Simulation summary

compound  symmetry  system  method  result  experimental value
ordered W₀.₅Mo₀.₅Ge₀.₅Si₁.₅  P4mm, No. 99  -  DFT-LDA  lattice parameter along the a axis 3.204 Å; lattice parameter c 7.866 Å  -
AgCo₂  P3̄m1, No. 164  Au_Co center, 12.5% Au doping  GGA-PBE  lattice parameter along the a axis 2.700 Å; lattice parameter c 6.631 Å; mean dopant–neighbour distance over the 12 closest atoms 2.723 Å; relative change in volume per atom 4.639 %  -
CdHgSeTe  R3m  -  GGA-PBEsol  lattice parameter along the a axis 4.465 Å; lattice parameter c 21.83 Å; ρ_calc 6.870 g/cm^3; mean distance to the closest neighbouring atom 2.682 Å; average distance from Se to its 4 nearest neighbors 2.682 Å  -
NiAs-type CuSn  -  -  GGA-PBEsol  lattice parameter along the a axis 4.115 Å; lattice parameter c 4.991 Å; ρ_calc 8.270 g/cm^3; mean distance to the closest neighbouring atom 2.590 Å; min. internuclear distance 2.496 Å  a = 4.198, c = 5.096 Å (NiAs type, 298 K)
FeLiP  P4/nmm, No. 129  Sb_P center, 25% Sb doping  GGA-PBEsol  lattice parameter along the a axis 3.740 Å; lattice parameter c 6.047 Å; mean dopant–neighbour distance over the 4 closest atoms 2.469 Å; relative change in volume per atom 7.582 %  -
MgO  -  thin film exposing the (110) face, ~8 Å thick  DFT-LDA  lattice parameter along the a axis 3.199 Å; length of lattice vector b 4.524 Å; mean distance to the closest neighbouring atom 1.908 Å; thickness excluding van der Waals radii 6.294 Å  -
alpha-ILiO₃  -  -  GGA-PBE  lattice parameter along the a axis 5.533 Å; lattice parameter c 5.296 Å  a = 5.481 Å
Br₃Cs₂IPt  Amm2, No. 38  Se_I center, 1 out of 4  GGA-PBEsol  lattice parameter along the a axis 4.904 Å; length of lattice vector b 11.24 Å; lattice parameter c 10.69 Å; average distance from the dopant site to its nearest neighbor 2.342 Å; relative change in volume per atom -0.415 %  -
SeTl  P6₃/mmc, No. 194  -  GGA-PBE  lattice parameter along the a axis 5.164 Å; lattice parameter c 5.913 Å; ρ_calc 6.890 g/cm^3; mean distance to the closest neighbouring atom 2.956 Å; min. internuclear distance 2.956 Å  SeTl (tetragonal, I4/mcm): density 8.15 g/cm³
SnGe4Si  P3m1  P substituting for Sn, 1 in 4  GGA-PBEsol  lattice parameter along the a axis 4.064 Å; lattice parameter c 9.934 Å; mean dopant–neighbour distance over the 4 closest atoms 2.420 Å; relative change in volume per atom -2.337 %  -
Cr23C6-type B₆Co₂₃  -  -  GGA-PBE  lattice parameter along the a axis 10.41 Å  a = 10.462 Å (single crystal, single-crystal X-ray diffraction)
Ag₄In₆Rb  P6̄m2, No. 187  Hg_Ag center (9-fold site), 8.33% Hg doping  r²SCAN  lattice parameter along the a axis 8.194 Å; lattice parameter c 4.649 Å; mean dopant–neighbour distance over the 9 closest atoms 3.028 Å; relative change in volume per atom 1.165 %  -